| Compound | Symmetry | System | Method | Theoretical band gap [eV] | lab value |
|---|---|---|---|---|---|
| Hf2InC MAX phase | P6_3/mmc | under 8 GPa pressure | HSE | 0.00 | Hf2InC (211 MAX phase, P63/mmc) at ambient pressure: band gap 0 eV (a metal, no gap) |
| HgBr2 | P3m1 | - | DD-RSH-CAM | 3.51 | HgBr2 (Cmc21): band gap 3.3 eV |